Simulation summary

We ran PET-OMat-S (machine-learned potential) on In2GaAsSb2 in Imm2 (+1.2% biaxial strain in the (010) plane) and found that its atomic volume is 32.5 Å³ per atom.

We ran HSE03 on MnFeCr₄S₈ in F4̄3m (remark: not the ground state) and found that its net magnetization is 1.50 μB per atom.

When In₂PAs in P4̄m2 (applied [001]–[100] shear of +2.25%) is calculated with DFT (LDA), the theoretical VBM–CBM gap is 0.00 eV.

We ran DFT (LDA) on HfZrTiN3 in P3m1 and found that its atomic volume is 10.7 Å³ per atom.

We ran DFT-r2SCAN on CdCl2 in R-3m (+1.5% shear strain between [1-100] and [0001]) and found that its theoretical VBM–CBM gap is 3.91 eV. Measurements on unstrained CdCl2 (R-3m) find a band gap of 6.4 eV (single crystal, near-normal-incidence reflectance).

We ran non-SCC DFTB (tight binding) on C₂Si in P3m1 ((0001) in-plane biaxial strain of -2.4%) and found that its atomic volume is 8.8 Å³ per atom.

We ran PBEsol+D3(BJ) on 4H-carborundum ((0001) in-plane biaxial strain of -1.6%) and found that its E_strain is 10.33 meV atom⁻¹ and its average in-plane normal stress (+ tensile, − compressive) is -10.39 GPa.

We ran DFT-PBEsol on hafnium zirconate in Pmmn (ε_[010] = +3%, uniaxial) and found that its E_strain is 7.326 meV atom⁻¹ and its uniaxial normal stress (compression negative) is 6.952 GPa.